Ti2TaMo3 (space group Cmmm), +2% uniaxial strain along [100] / HISS / DOS within ~0.2 eV of E_F: 0.961 states/eV per atom / E_strain: -11.05 meV atom⁻¹ / applied uniaxial stress (σ > 0 for tension): -2.436 GPa
LaPd2Al (space group R-3m) / PBEsol / product of resistivity and electron mean free path, averaged over directions: 12.48 10⁻¹⁶ Ω m² / ρλ figure of merit for basal-plane transport: 10.20 10⁻¹⁶ Ω m² / ρ_0 × λ (∥ c): 22.63 10⁻¹⁶ Ω m² / VRH Poisson's ratio: 0.342 / polycrystalline P-wave velocity: 4.197 km s⁻¹ / shear sound speed (polycrystalline): 2.055 km s⁻¹
MgPb2SnTe4 (space group No. 160), (11-20)-plane biaxial strain: +1% / PBEsol / lowest optical phonon frequency at Γ (imaginary shown as negative): 40.94 1/cm
AgNbRu (space group No. 194), at the lattice parameters of NbCuAg / HSE06 / lowest optical phonon frequency at Γ (imaginary shown as negative): -80.20 1/cm
NiRhSr (space group No. 74) / SevenNet-0 (machine-learned potential) (remark: without LO-TO splitting) / ω_max(Γ): 222 1/cm
BaS2 (space group No. 71), (010)-plane biaxial strain: +2.4% / WC / average volume per atom: 30.0 Å³ per atom; vs measured: unstrained BaS2 (C2/c): volume = 29.04 Å³/atom (diffraction)
CaPt3SrZn (space group No. 160), at 15 gigapascals / r2SCAN / volume change: -9.736 %
CuPtSr (space group No. 187), at the lattice parameters of SrPtZn / PBEsol / basal-plane ρ_e-ph at 300 K: 5.999 μΩ cm / c-axis electron-phonon resistivity at 300 K: 18.08 μΩ cm / electron-phonon coupling strength λ: 0.136 / mean free path of electrons at 300 K: 22.33 nm
SnSbO2I (space group I4mm) / PBEsol / elastic modulus C33: 45.48 GPa / elastic modulus C44: 24.88 GPa / VRH Poisson's ratio: 0.262 / polycrystalline P-wave velocity: 3.673 km s⁻¹ / shear sound speed (polycrystalline): 2.087 km s⁻¹ / Debye temperature Θ_D from the average sound velocity: 253.9 K
MoTaZn4 (space group No. 216) / rMS-RPBEl / DOS within ~0.2 eV of E_F: 0.408 states/eV per atom
HfN6Y4Zr (space group No. 12), (001)-plane biaxial strain: -3.6% / r2SCAN / longest N bond length in the first coordination shell: 2.427 angstrom / strain perpendicular to the (001) plane: 1.986 %
KN3 (space group No. 166) / PBEsol / Debye temperature Θ_D from the average sound velocity: 208.9 K
Mg2N2Sr (space group No. 164) / PBEsol / theoretical smallest direct gap: 1.843 eV
Ga2MgS3Se (space group No. 1) / r²SCANh / theoretical smallest direct gap: 3.701 eV
InSb2Zn2 (space group No. 164) / HSE06 / lowest optical phonon frequency at Γ (imaginary shown as negative): 42.14 1/cm
ordered In0.5Ga0.5As (space group No. 8), (001)-plane biaxial strain: +0.75% / HISS / average volume per atom: 25.3 Å³ per atom